First-principles data

With DFT (LDA), we obtain for ScSnSe2I in I-4m2, No. 119 (+2% [001] uniaxial strain) a computed Eg^dir of 0.521 eV.
Measurements on LaLuO3 (Pnma) find an optical gap of 5.6 eV (at an unstated temperature, on a single crystal). With DFT-PBEsol, we obtain for LaLuO3 in R-3c (at 12 GPa) a computed Eg^dir of 3.735 eV.
With DFT-PBEsol, we obtain for Sc4InAl2GaN8 in P2/m a computed Eg^dir of 0.799 eV.
In experiments on AlF3 (R-3c), the band gap is 11.0 eV (approximate value). Calculations on α-AlF3 with DFT-PBEsol yield a computed Eg^dir of 7.785 eV.
With hybrid DFT (HSE06), we obtain for Al2SbAs in P3m1 (on the lattice of Ga2SbAs) a computed Eg^dir of 0.944 eV.
Experiment gives BaTiO3 (tetragonal, P4mm) a smallest direct gap of 3.13 eV (single crystal, 298 K, from k^2 extrapolation, optical absorption edge). With mBJ, we obtain for rhombohedral BaTiO3 a computed Eg^dir of 3.439 eV.
Measurements on unstrained SrTiO3 (Pm-3m) find a smallest direct gap of 3.74 eV (photoelectrolysis quantum efficiency). With DFT-PBE, we obtain for cubic perovskite SrTiO3 (+0.5% [001] uniaxial strain) a computed Eg^dir of 2.166 eV.
With DFT (LDA), we obtain for ZrTi2GeO8 in P2 (+1.5% uniaxial strain along [010]) a computed Eg^dir of 2.627 eV.